Simulation summary

formula; symmetry; system; method; remark; highest zone-center phonon frequency [cm⁻¹]; experimental value
RbKLi2Se2; #99; -1.5% (110) biaxial strain; r²SCAN; without LO-TO splitting; 370; -
InCu; #194; -; GGA-PBEsol; without LO-TO splitting; 252; -
Au4AgIn; #12; [001] axis strained uniaxially by -0.8%; PET-OMAD-S (machine-learned potential); without LO-TO splitting; 159; -
Ag2HgSiOTe3; #8; -; HSEsol+SOC; without LO-TO splitting; 1007; -
Cd2SiSeS3; #1; -; PET-OMAD-S (machine-learned potential); without LO-TO splitting; 505; -
MgAuP; #129; -; GGA-PBEsol; without LO-TO splitting; 338; -
chalcopyrite MgSiP2; #122; [100] axis strained uniaxially by +2%; r²SCAN; without LO-TO splitting; 482; -
monoclinic ZnMoO4; -; -1.5% (100) biaxial strain; r²SCAN; without LO-TO splitting; 883; unstrained ZnMoO4 (P2/c): highest zone-centre phonon 878 cm⁻¹ (powder, FT-Raman)